DFT results

GGA-PBEsol gives LiAlSiO₄ (I4̄, No. 82) an elastic constant C33 of 107.2 GPa, an elastic constant C44 of 56.42 GPa, a Poisson's ratio (Hill average) of 0.247, a longitudinal speed of sound in a polycrystal of 6.752 km/s, a transverse speed of sound in a polycrystal of 3.914 km/s and an elastic Debye temperature of 571.4 K.
WC predicts that Ca₂Pd₃Si (R3̄m, No. 166) has a density of states within about 0.2 eV of the Fermi level of 0.326 states/eV per atom.
HSE06 hybrid DFT predicts that CdSrBiAsO6 (R3) has a theoretical smallest direct gap of 3.840 eV.
WC gives Rh₃PtAl₄ (Pmmm, No. 47) (under 3 GPa) a theoretical band gap of 0.00 eV.
r2SCAN meta-GGA gives Sn₂GeSi₂ (R3̄m, No. 166) ((0001) biaxial strain, ε∥ = +1.6%, ε⊥ = 0) a lowest optical phonon at the zone centre (negative if imaginary) of 33.72 cm⁻¹.
MACE-MPA-0 (machine-learned potential) gives Pd₃Se₂ (R32, No. 155) (under 5 GPa) a volume of 18.1 Å³ per atom.
r2SCAN+D3(BJ) predicts that MgSe (P4₂/mnm, No. 136) (remark: without LO-TO splitting) has a highest zone-center phonon of 321 cm⁻¹.
HSE06 hybrid DFT gives Nb₂CN (P3m1, No. 156) a volume of 13.4 Å³ per atom.
BLYP predicts that Sb₃Al₂P₃As₂ (Imm2, No. 44) has a volume of 28.6 Å³ per atom.
r2SCAN+rVV10 predicts that Al₃B₂As₅ (Imm2, No. 44) has a theoretical band gap of 0.97 eV.
rVV10 predicts that berndtite (SnS₂) (P3̄m1, No. 164) (+1.6% biaxial strain parallel to (101̄0)) (remark: without LO-TO splitting) has a highest zone-center phonon of 311 cm⁻¹. Experimentally, unstrained SnS2 (P-3m1) has a highest zone-centre phonon of 339 cm⁻¹ (single crystal, room-temperature far-infrared reflectivity).
MS1 predicts that Si₂CSn (Fmm2, No. 42) (+1.2% biaxial strain parallel to (001)) (remark: doubtful: the gap is so narrow that the bands may be crossed or inverted) has a theoretical smallest direct gap of 0.064 eV.
PET-OMat-S (machine-learned potential) predicts that rhombohedral Ba₂BiTaO₆ (+1% biaxial strain parallel to (101̄0)) has an energy relative to the unstrained cell of -0.174 meV/atom and a mean in-plane stress, positive in tension of 1.006 GPa.
optB88-vdW predicts that Pb₂TeCl₂ (R3̄m, No. 166) has a formation energy of -1.01 eV per atom.
GGA-PBEsol gives AgHg₂AlTe₄ (I4̄2m, No. 121) (under 1.5 GPa) a lowest optical phonon at the zone centre (negative if imaginary) of 19.29 cm⁻¹.
DFT-LDA gives Al₄N₃Sb (Pm, No. 6) a volume of 14.6 Å³ per atom.
GGA-PBEsol predicts that NiZrO₃ (R3̄, No. 148) (+1% biaxial strain parallel to (101̄0)) has a volume of 11.2 Å³ per atom.
HISS predicts that Mg2CdSc6In3 (C2/m) (+2.4% biaxial strain in the (100) plane) has a volume of 23.1 Å³ per atom.
PET-OMat-S (machine-learned potential) gives PdAlTe4 (P-1) a volume of 26.3 Å³ per atom.
DFT-LDA gives Ti₃Pb (P6₃/mmc, No. 194) a volume of 17.3 Å³ per atom.
PET-MAD-S 1.6 (machine-learned potential) gives Pb3Sn2Se4Te (R3m) (+6.75% shear strain between [0001] and [1-100]) (remark: without LO-TO splitting) a highest zone-center phonon of 171 cm⁻¹.
WC gives InGaB₂Sb₄ (Amm2, No. 38) (remark: doubtful: it includes the strain energy of another functional's geometry) a formation energy of 0.34 eV per atom.
DFT-LDA predicts that Sn₅GeSi₂C₂ (Cm, No. 8) has a volume of 21.2 Å³ per atom.
r2SCAN+D4+SOC predicts that Mg2Hg2S2SeTe (Cm) has a theoretical band gap of 0.49 eV.
HSE06 hybrid DFT gives WRh3 (I4/mmm) (at 5 GPa) a volume of 13.7 Å³ per atom. When WRh3 (P63/mmc) at ambient pressure is measured, the volume is 14.00 Å³/atom (diffraction).
HSE06 hybrid DFT predicts that CaMnSe₂O₈ (C2/m, No. 12) has a formation energy of -1.43 eV per atom.
WC predicts that BaCa2MgO (P4/mmm) (on the lattice of BaSr2MgO) (remark: without LO-TO splitting) has a highest zone-center phonon of 220 cm⁻¹.
r2SCAN+D3(BJ)-ATM gives RbTaF₆ (Fm3̄m, No. 225) (uniaxial [001] strain of +1%) an energy relative to the unstrained cell of 0.298 meV/atom and a uniaxial stress, positive in tension of 0.354 GPa.
GGA-PBEsol predicts that MgAg2PbS4 (P-42m) has a bulk modulus of 58 GPa.
PBEsol+DMFT predicts that Ba₂CuO₂F₂ (I4/mmm, No. 139) has a largest lasting moment of a d shell in the paramagnet of 0.780 μB and a largest instantaneous moment of a d shell of 0.910 μB.
PET-MAD-S 1.6 (machine-learned potential) predicts that LiAlTe2 (I4/mcm) has a lowest optical phonon at the zone centre (negative if imaginary) of -113.9 cm⁻¹.
r2SCAN meta-GGA predicts that Mg₅S₄Se (I4/mmm, No. 139) has a volume of 18.2 Å³ per atom.